First-principles data

compound  space group  case  functional  remark  result  lab value
Ni4PtRu2Mn  P4/mmm  -  r2SCAN meta-GGA  doubtful  elastic constant C44 113.6 GPa; ν_H 0.307; polycrystalline longitudinal elastic wave velocity v_l 5.122 km/s; isotropic aggregate V_S 2.702 km/s; Θ_D (elastic) 385.9 K  -
Al6Ge5  R-3c  -  DFT (PBEsol)  -  bulk modulus B 73 GPa  -
Ta4C3P  R-3m  on the lattice of Zr4C3P  TM  -  average DOS within approximately ±0.2 eV of the Fermi level 0.439 states/eV per atom  -
CBrN  R3m  -  r²SCAN+D4  -  m_h* (harmonic average over directions) 1.640 m₀  -
LuSbO3  R3m  -  optB88-vdW  -  calculated band gap 3.6 eV  -
Ag2S3  R-3m  -  r²SCAN+D3(BJ)  -  calculated band gap 0.0 eV  -
AlCu3Pt  Imm2  +2.25% shear strain between [001] and [100]  r²SCAN+D3(BJ)-ATM  -  average DOS within approximately ±0.2 eV of the Fermi level 0.296 states/eV per atom  -
CdAu2GeSe4  Amm2  -  BEEF-vdW  -  mean atomic volume 28 Å3/atom  -
ordered PtS0.2Se1.6Te0.2  P3m1  +2% biaxial strain in the (0001) plane  HSE06+D3(BJ)  -  average DOS within approximately ±0.4 eV of the Fermi level 0.245 states/eV per atom  -
Zn5Mg2O7  Imm2  Imm2 order with 43% unlike pairs  rigid-ion Morse (force field)  -  relative energy taking the Imm2 atomic ordering with 29% unlike-species pairs as zero -0.146 meV/atom  -
Zr2CrAg  P4/mmm  -  DFT (PBEsol)  -  elastic constant C13 107.8 GPa; elastic constant C33 139.3 GPa; elastic constant C44 22.93 GPa; ν_H 0.401; polycrystalline longitudinal elastic wave velocity v_l 4.489 km/s; isotropic aggregate V_S 1.822 km/s  -
Ba2Cu2PAs  P-6m2  -1.5% biaxial strain in the (10-10) plane  DFT (PBEsol)  -  calculated band gap 0.0 eV  -
BiMgKI6  P312  -  r2SCAN meta-GGA  doubtful  m_h* (harmonic average over directions) 2.249 m₀  -
C14H24N2NiO15P4  C2/c  -  r²SCAN+rVV10  -  mean atomic volume 9 Å3/atom  volume 9.56 Å³/atom (293 K, diffraction)
ordered NiGeTe0.5Se0.5  P2_1  -  r2SCAN meta-GGA  -  mean atomic volume 17 Å3/atom  -
La4Sc3InO12  P-1  on the lattice of La4InGa3O12  HSE06 hybrid DFT  -  calculated band gap 6.1 eV  -
In3YLa2Se6  C2/m  -  optB88-vdW  -  m_h* (harmonic average over directions) 0.286 m₀  -
wurtzite-stannite copper zinc germanium sulfide  -  +0.8% uniaxial strain along [010]  MACE-MPA-0+D3(BJ) (machine-learned potential)  -  strain-induced change in total energy 0.300 meV/atom; uniaxial tensile stress (negative in compression) 0.657 GPa  -
MoMg2O5  Cmcm  -  SCAN  -  calculated minimum direct band gap 2.391 eV  -
ZnCu2Sc  Pm-3m  -  AM05  doubtful: it includes the strain energy of another functional's geometry  total-energy difference E − E(ordered Fm-3m) 78.41 meV/atom  -
Ni3Mo  R-3m  -  r²SCAN+rVV10  -  magnetic moment 0.4 μB/atom  -
LuSbO4  I4_1/amd  -  PBEsol+U  -  calculated minimum direct band gap 1.964 eV  -
ordered BiSbSe1.5Te1.5  Pm  -  r²SCAN+rVV10  -  average DOS within approximately ±0.2 eV of the Fermi level 0.146 states/eV per atom  -
K2GeBr6  I4/m  -  PBEsol+D3  -  mean atomic volume 29 Å3/atom  -
CuK5As2  R-3m  -  r2SCAN meta-GGA  -  calculated minimum direct band gap 1.271 eV  -
ZrCdAl2  P4/mmm  -  MACE-MPA-0 (machine-learned potential)  -  mean atomic volume 19 Å3/atom  -
ordered NaBr0.5I0.5  R-3m  -  SevenNet-l3i5 (machine-learned potential)  -  Θ_D (elastic) 165.2 K  -
Co4Cr3  I4/mmm  -  r2SCAN meta-GGA  -  magnetic moment 1.4 μB/atom  -
C6H5FN2  P-1  -  rVV10  -  calculated band gap 3.4 eV  -
NbRb3Se3Te  R3m  -  r2SCAN meta-GGA  -  mean atomic volume 38 Å3/atom  -
CdBa2F6  I4/mmm  -  TASK  -  effective mass of electrons 0.67 m₀  -
Al4BPAs4  Imm2  -  PET-MAD-S 1.6 (machine-learned potential)  -  lowest q = 0 optical phonon frequency ν_opt (minus sign if imaginary) 80.69 1/cm  -